First-principles data

When RbCuTeO3 (P2_1/m, monoclinic) is calculated with r²SCAN, the net magnetic moment μ is 0.00 μB/atom.
We ran r²SCAN on UO2F2 (R-3m, rhombohedral) and found that its volume per atom is 16.6 Å3/atom. In the lab, it shows a volume of 16.03 Å³/atom (diffraction).
We ran r²SCAN on Cr3Zn2C (P4_132, cubic) and found that its formation energy per atom is -0.01 eV per atom.
When Lu2GeC (P6_3/mmc, hexagonal) is calculated with r2SCAN+rVV10, from the optical spectrum, the Drude plasma frequency is 4.73 eV.
When double perovskite La2FeCrO6 (R-3) is calculated with r2SCAN+U, the formation energy per atom is -3.01 eV per atom.
When Ti2O3 (Pbcn, orthorhombic) is calculated with r²SCAN, the elastic shear modulus is 78 GPa and the Young's modulus is 209 GPa. In experiments on Ti2O3 (R-3c), the shear modulus is 94.5 GPa.
We ran r2SCAN+rVV10 on K3SbSe3S (R3c, rhombohedral) and found that its formation energy per atom is -1.04 eV per atom.
We ran r2SCAN+rVV10 on Cs2SnP2 (C2/c, monoclinic) and found that its volume per atom is 36.3 Å3/atom.